1. BaSrCoN2 (C2/m), temperature: 300: DFT-HSE06 Γ_4ph/Γ_total of heat-carrying modes (300 K, BTE, HSE06) 6.8 %, κ-weighted median phonon MFP (HSE06, BTE, 300 K) 28.2 nm
2. YScO2(O2) (Cm): DFT-r2SCAN lattice contribution to the thermal conductivity at 300 K, maximized over direction (Boltzmann equation, r2SCAN functional) 13.73 W/m·K
3. BaCuO2 (Cmcm): Boltzmann equation in r2SCAN+U relative contribution of phonon coherences to the lattice thermal conductivity at 300 K (BTE, r2SCAN+U) 3.37 %, mean relative phonon linewidth at 300 K (r2SCAN+U) 2.5 %
4. filled skutterudite LaFe4As12: r2SCAN+DMFT at 600 K with no U on the anions and a fixed double counting daylight transmittance of a 10 nm film of the metal from dynamical mean-field theory 16 %, paramagnetic gap from the DMFT optics calculation 0.0 eV, ratio of DMFT to DFT optical spectral weight up to 0.5 eV 81 %, absorption coefficient at a wavelength of 5000 nm from dynamical mean-field theory 12.9 per μm, DMFT-calculated reflectivity R at λ = 5000 nm 68 %, solar absorptance αs of a planar surface (DMFT) 48.4 % [lab value: band gap 0 eV (a metal, no gap)]
5. CuAl2-type Ta2Ni (101) (I4/mcm, no. 140), spin-paired calculation: DFT-r2SCAN surface energy 3.00 J m⁻²
6. monoclinic FeAsO4: r2SCAN+U density ρ 4.30 g/cc, signed distance to the hull of all other phases (positive above) -30 meV per atom [lab value: density 4.32 g/cm³ (monoclinic, single crystal, specific gravity)]
7. pyrochlore Y2Ge2O7 (Fd-3m): DFT-r2SCAN clamped-ion dielectric permittivity ε(∞) 4.09, minimum optical phonon frequency at q = 0 84 cm^-1, maximum zone-center phonon frequency with LO-TO splitting 746 cm^-1
8. intermetallic Mg3Ir (P6_3/mmc, no. 194): DFT-r2SCAN average volume per atom 18.3 Å³ per atom [lab value: volume 18.43 Å³/atom (diffraction)]
9. zirconium tin oxide (Zr3SnO8) (P2, no. 3): DFT-PBEsol density ρ 5.93 g/cc, signed distance to the hull of all other phases (positive above) 54 meV per atom
10. barium iron oxide (BaFe2O4) (Cmc2_1, no. 36): r2SCAN+U density ρ 4.77 g/cc, signed distance to the hull of all other phases (positive above) -24 meV per atom [lab value: density 4.806 g/cm³ (orthorhombic, X-ray density, XRD Rietveld refinement)]
11. chromium molybdenum fluoride (CrMoF6) (R-3, no. 148): r2SCAN+U shear modulus G 31 GPa, Young's modulus of elasticity 70 GPa
12. La3Ag2Tl (P-3m1): DFT-r2SCAN largest local moment 0.12 Bohr magnetons, saturation magnetization 0.03 T, spin polarization ratio at the Fermi energy (absolute value) 31 %, energy by which FM order is favored over the best competing order 4 meV per magnetic atom
13. silver mercury gallium selenide (AgHg2GaSe4) (Cm, no. 8): DFT-HSE06 HSE06 Fermi surface complexity factor for electrons 0.9, HSE06 electron effective mass along the lightest direction 0.08 m₀, HSE06 electron effective mass along the heaviest direction 0.15 m₀, minimum vertical separation between the two lowest conduction bands near the CBM (HSE06) 0.88 eV, assured Fermi surface complexity factor for electrons from HSE06 0.9, assured HSE06 electron DOS effective mass 0.10 m₀
14. zirconium tungsten oxide (ZrWO4) (I4_1/amd, no. 141): Boltzmann equation in r2SCAN+U relative contribution of phonon coherences to the lattice thermal conductivity at 300 K (BTE, r2SCAN+U) 8.00 %, average phonon linewidth-to-frequency ratio at 300 K from the Boltzmann transport equation with r2SCAN+U 2.40 %
15. magnesium mercury cadmium telluride (MgHg2CdTe4) (I-42m, no. 121): DFT-HSE06 calculated energy gap 1.11 eV
16. strontium calcium titanium oxide (SrCaTi2O6) (Cmcm, no. 63): r2SCAN with the gap of HSE06, with independent particles imaginary refractive index k of the film at 532 nm 0.00, film n at 532 nm 2.34
17. Cu2FeI4 (I-42m), temperature: 300: Boltzmann equation in the hybrid HSE06 (remark: without scattering by spins) orientationally averaged κph at T = 300 K from the BTE with HSE06 force constants 1.66 W/m·K, HSE06 Boltzmann-transport lattice thermal conductivity κl along the poorest-conducting direction at 300 K 1.59 W/m·K, anisotropy factor κ_lat(max)/κ_lat(min) at T = 300 K from the BTE with the HSE06 hybrid functional 1.13
18. scandium zirconium nitride (Sc3Zr3N4) (C2/m, no. 12): DFT-r2SCAN r2SCAN Fermi-surface spread of the superconducting gap Δk, including any spin-orbit correction 35 %, defect-free London length λL calculated with r2SCAN, including the spin-orbit correction if any 84 nm, clean-limit coherence length (r2SCAN, with any SOC correction) 174 nm, electron–phonon coupling constant times mean square phonon energy (r2SCAN, including any spin–orbit correction) 624 meV², r2SCAN logarithmically averaged phonon energy ħω_log, with the spin-orbit coupling correction if any 26.9 meV
19. samarium cobalt silicide (SmCo9Si4) (I4/mcm, no. 140): DFT-r2SCAN (remark: 4f moments left out) largest local moment 1.65 Bohr magnetons, saturation magnetization 0.69 T, spin polarization ratio at the Fermi energy (absolute value) 53 %, energy by which FM order is favored over the best competing order 21 meV per magnetic atom [lab value: saturation moment per atom 0.1085 μB (2 K, magnetisation at 6 T)]
20. BaCu2Sb2 (P4/nmm): DFT-r2SCAN net spin moment 0.00 Bohr magnetons per atom
21. strontium manganese oxide (Sr2Mn2O5) (Pbam, no. 55): Boltzmann equation in the hybrid HSE06 relative weight of the Wigner coherence term in κ_lat at 300 K (BTE with the HSE06 hybrid functional) 9.03 %, average frequency-normalised phonon broadening at 300 K at the HSE06 level 2.2 %
22. copper niobium oxide (Cu11Nb6O26) (P-1, no. 2): Boltzmann equation in r2SCAN+U (remark: without scattering by spins) κ_lat anisotropy ratio (max/min) at 300 K from BTE calculations using r2SCAN with a Hubbard U correction 1.51, lowest directional κL at 300 K (r2SCAN+U, phonon BTE) 2.43 W/m·K, κl,avg at T = 300 K from r²SCAN+U 3.08 W/m·K
23. bismuth rhodium selenide (BiRhSe) (P2_13, no. 198), temperature: 600, bands: hse06, carriers: holes, doping: 19: r2SCAN's bands fitted to HSE06's (without spin-orbit coupling) HSE06 energy gap Eg of the underlying band structure 0.69 eV
24. ZnGaAsS (R3m): strained cells' stresses (r2SCAN) longitudinal modulus used as AMSET input 128 GPa